Crystal & Space group & Theory & Remark & Computed band gap [eV] & measured \\
\hline
triclinic C₁₂H₁₁Br₂HgN₃O₂ & P-1, #2 & HSE06 hybrid DFT & - & 2.73 & - \\
Cs3NdTm2Se6 & C2/m & HSE06 hybrid DFT & 4f levels left out & 2.57 & - \\
trigonal CaCl₆MnPb & P-31c, #163 & HSE06 hybrid DFT & - & 4.71 & - \\
HfRhP & P21/m & HSE06 hybrid DFT & - & 0.00 & - \\
tetragonal CoPPd & P4/nmm, #129 & HSE06 hybrid DFT & - & 0.00 & - \\
rhombohedral CaLa₂Ni₃Pt₆ & R-3m, #166 & r2SCAN meta-GGA & - & 0.00 & - \\
cubic B₇INi₃O₁₃ & F-43c, #219 & HSE06 hybrid DFT & - & 4.01 & - \\
tetragonal Ag₃F₇Mg₂ & I4/mmm, #139 & HSE06 hybrid DFT & - & 3.60 & - \\
monoclinic Ba₅Bi₅Ga₂ & C2/m, #12 & r²SCAN+rVV10 & - & 0.00 & - \\
tetragonal AlHO₄Sr₃ & I4/mcm, #140 & HSE06 hybrid DFT & - & 6.05 & - \\
Cs2ZnFe3F12 & C2/m & r²SCAN+U & - & 0.67 & - \\
monoclinic KNpO₄ & P2₁/c, #14 & r2SCAN meta-GGA & - & 1.55 & - \\
Na4AgPd3O8 & C2/m & HSE06 hybrid DFT & - & 2.02 & - \\
tetragonal cadmium diarsenide (CdAs₂) & P4₁2₁2, #92 & HSE06 hybrid DFT & - & 1.53 & CdAs2 (I4122): band gap 1.0 eV (approximate value, crystalline) \\
orthorhombic NiPu₂S₄Tl & Cmcm, #63 & HSE06 hybrid DFT & - & 0.81 & - \\
LaAc2NpO8 & P2/m & HSE06 hybrid DFT & - & 2.12 & - \\
monoclinic Br₄Cl₂Rb₂W & C2/m, #12 & HSE06 hybrid DFT & - & 1.20 & - \\
hexagonal BBa₃O₇P & P6₃mc, #186 & HSE06 hybrid DFT & - & 5.00 & - \\
tetragonal BrCl₅PtTl₂ & I4mm, #107 & HSE06 hybrid DFT & - & 2.34 & - \\
monoclinic Br₂Cs₂I₄Sn & C2/m, #12 & HSE06 hybrid DFT & - & 1.02 & Br2Cs2I4Sn (alloy, Fm-3m): optical gap 1.4 eV (film, UV-vis-NIR absorption edge) \\
hexagonal Se₆SnTa₃ & P6₃/mcm, #193 & HSE06 hybrid DFT & - & 0.00 & - \\
monoclinic AgHgO₄V & C2, #5 & HSE06 hybrid DFT & - & 2.79 & - \\
triclinic Ag₂Au₂Pd₅ & P-1, #2 & HSE06 hybrid DFT & - & 0.00 & - \\
orthorhombic CCl₁₄Zr₆ & Cmce, #64 & HSE06 hybrid DFT & - & 1.92 & - \\